DFT results

crystal & space group & system & measured & method & remark & result \\
\hline
trigonal MoNb5C3B3 & P3m1 & at 7.5 GPa & - & GGA-PBE & - & volume 11 Å³ per atom \\
rhombohedral AlInO3 & R-3c & with the lattice vectors of YAlO3 & - & HSE06@PBE & - & computed minimum direct energy gap 3.472 eV \\
hexagonal ordered Sn0.5Ge0.5 & P6_3mc & at 0.5 GPa & - & GGA-PBEsol & - & volume 28 Å³ per atom \\
rhombohedral ordered Mg0.5Zn0.5HfO3 & R3 & (0001)-plane biaxial strain: -0.8% & - & GLLB-SC & doubtful & hole effective mass (harmonic mean over directions) 2.614 mₑ \\
zinc-blende GaP & F-43m & +4.5% shear strain between [110] and [001] & unstrained GaP (zinc blende, F-43m): highest zone-centre phonon = 367.3 cm⁻¹ (300 K, Raman scattering) & GGA-PBEsol & without LO-TO splitting & maximum zone-center phonon frequency (no LO-TO splitting) 364 cm⁻¹ \\
trigonal ordered Sn0.125Ge0.625Si0.25 & P3m1 & -1% uniaxial deformation along [0001] & - & RPBE & - & mean density of states in a window of roughly ±0.2 eV centred on EF 0.064 states/eV per atom \\
orthorhombic strontium titanium trioxide & Amm2 & (010)-plane biaxial strain: +1% & unstrained SrTiO3 (perovskite): band gap = 3.2 eV (indirect, approximate) & GW (G0W0@PBEsol) & - & computed band gap 3.7 eV \\
CoIr2NiSi4 & Pm & -0.5% biaxial strain in the (001) plane & - & GGA-PBE & - & computed band gap 0.0 eV \\
monoclinic GeHf2O6 & C2 & (100)-plane biaxial strain: +1.2% & - & SevenNet-l3i5 (machine-learned potential) & - & E(ε) − E(0) 0.812 meV per atom; average of the two in-plane principal stresses (tension taken as positive) 0.462 GPa \\
tetragonal AlZnSc2 & P4/mmm & - & - & GGA-PBEsol & - & volume 18 Å³ per atom \\
δ1-molybdenum mononitride & - & - & - & GGA-PBEsol & - & mean density of states in a window of roughly ±0.2 eV centred on EF 0.535 states/eV per atom; mean carrier speed at the Fermi energy 6.340 10⁵ m/s; E − E(NiAs-type) 91.41 meV per atom \\
monoclinic ordered Ta0.5Nb0.5N & P2/m & at 6 GPa & - & LDA & - & unit-cell edge length a 5.320 Å; unit cell dimension b 3.066 Å; lattice constant c 7.503 Å; calculated density 12.29 g/cm^3; mean nearest-neighbor separation 2.142 Å; minimum first-shell distance around Nb 2.169 Å \\
rhombohedral WTiCN & R3m & - & - & RPBE & - & volume 10 Å³ per atom \\
orthorhombic ordered Sn0.5Si0.5O2 & F222 & (001)-plane biaxial strain: -2% & - & GGA-PBE & - & longest O–neighbour distance in the first coordination sphere 1.970 Å; strain along the (001) plane normal 2.791 % \\
Ge2In2S5 & - & free-standing 2D crystal & - & r²SCAN & - & conduction band minimum below the vacuum level 5.3 eV \\
trigonal MoSeTe & P-3m1 & - & - & HSE06 & - & computed minimum direct energy gap 1.659 eV \\